Calculations on Hg3AsS4Cl (P6_3mc, no. 186) (r2SCAN-optimized structure) with LAK yield a theoretical lowest direct bandgap of 2.32 eV.
With revTPSS, we obtain for BaCuTeF (P4/nmm) a volume of 22.5 Å³ per atom.
Experiment gives PdS2 (Pbca) a = 5.46, b = 5.541, c = 7.531 Å (powder, on the paper's own axes). Calculations on orthorhombic PdS2 (Pbca) with vdW-DF-cx yield an a of 5.484 angstrom, a lattice parameter b of 5.562 angstrom and a cell parameter along the c axis of 7.287 angstrom.
When Mn3Al2Si3O12 (Ia-3d) is measured, a = 11.62 Å (291.9 K, X-ray powder diffraction at 18.7 °C). With r2SCAN, we obtain for spessartine (Mn3Al2Si3O12) an a of 11.609 angstrom.
In the lab, GaAsO4 (P3121) shows a C33 of 103.5 GPa (single crystal, Brillouin spectroscopy), a C44 of 30.7 GPa (single crystal, Brillouin spectroscopy) and a C66 of 19.2 GPa (experiment quoted from Cambon et al.). Calculations on alpha-quartz-type gallium arsenate with optB86b-vdW yield a stiffness matrix element C33 of 98.7 GPa, a stiffness matrix element C44 of 26.0 GPa and a stiffness matrix element C66 of 15.6 GPa.
In experiments on Y3Fe5O12 (Ia-3d), the C44 is 76.4 GPa (298 K). With HSE06+D3, we obtain for YIG garnet a stiffness matrix element C33 of 282 GPa, a stiffness matrix element C44 of 79.4 GPa and a stiffness matrix element C66 of 79.4 GPa.
With RPA, we obtain for half-Heusler TiNiSn (F-43m) (on the r2SCAN structure) (remark: from hcp Ti and white Sn) a formation energy of -0.59 eV per atom.
With B3LYP, we obtain for CsCl-type ammonium chloride (P-43m, no. 215) a volume of 10.1 Å³ per atom.